Calculations on Sc5As4Se [Immm] with DFT (LDA) yield a density of states within about 0.2 eV of the Fermi energy of 0.211 states/eV per atom.

With B1WC, we obtain for CaReF6 [R-3] a strong optical absorption onset E_onset at 10 μm⁻¹ of 7.613 eV, a reflectance at 589 nm of 3.304 %, a refractive index at 589 nm of 1.444, an extinction coefficient k at 589 nm of 0.000, a refractive index at 193 nm of 1.590 and an extinction coefficient k at 193 nm of 0.002.

Calculations on cubic perovskite TlNiF3 [Pm-3m] (+2% biaxial strain in the (110) plane, other dimensions held) with DFT-PBEsol yield a strain energy per atom of 6.436 meV per atom and a mean in-plane stress σ_∥ (positive = tensile) of 3.686 GPa.

Calculations on IrO2 [R-3m] with r²SCAN+D3(BJ) (remark: doubtful: the average over energy may be far from the value at the Fermi level itself, and can even change the other way) yield a density of states within about 0.2 eV of the Fermi energy of 0.846 states/eV per atom.

With WC, we obtain for TaNO [C2/m] a theoretical lowest direct bandgap of 2.392 eV. Measurements on it find a smallest direct gap of 2.59 eV (powder, optical).

With vdW-DF-cx, we obtain for bromoform (CHBr3) [P63] (at 4 GPa) (remark: doubtful) a hole effective mass (harmonic mean over directions) of 0.953 m₀.

Calculations on Al3S4 [C2/m] with DFT-r2SCAN yield a density of states within about 0.2 eV of the Fermi energy of 0.159 states/eV per atom.

With PET-OMAD-S (machine-learned potential), we obtain for SbAl4PAs4 [Imm2] an average volume per atom of 24.1 Å³ per atom.